First-principles data

Calculations on Ni4Cd intermetallic (I4/m) with DFT-r2SCAN yield a maximum local magnetic moment of 0.64 Bohr magnetons, a saturation magnetic polarisation Js of 0.44 T, an unsigned degree of spin polarisation at EF of 65 % and an energy change from FM to the most stable non-FM ordering of 16 meV per magnetic atom. With r2SCAN+rVV10, we obtain for the gadolinium hafnium fluoride GdHfF7 (P21) (remark: the magnetic order is undecided) a maximum local magnetic moment of 6.84 Bohr magnetons, a saturation magnetic polarisation Js of 0.00 T and an energy change from FM to the most stable non-FM ordering of 0.0 meV per magnetic atom. With DFT-r2SCAN, we obtain for MnCu5 intermetallic (C2/m) a maximum local magnetic moment of 3.83 Bohr magnetons, a saturation magnetic polarisation Js of 0.67 T, an unsigned degree of spin polarisation at EF of 23 % and an energy change from FM to the most stable non-FM ordering of 27 meV per magnetic atom. Calculations on cubic perovskite SrCoO3 (Pm-3m) with DFT-r2SCAN yield a maximum local magnetic moment of 2.28 Bohr magnetons, a saturation magnetic polarisation Js of 0.64 T, an unsigned degree of spin polarisation at EF of 62 % and an energy change from FM to the most stable non-FM ordering of 35 meV per magnetic atom. Experimentally, SrCoO3 (Pm-3m) has an ordered moment of 2.1 μB (cubic perovskite, polycrystal, for Co, electrochemical synthesis) and a saturation moment per atom of 0.5 μB (cubic perovskite).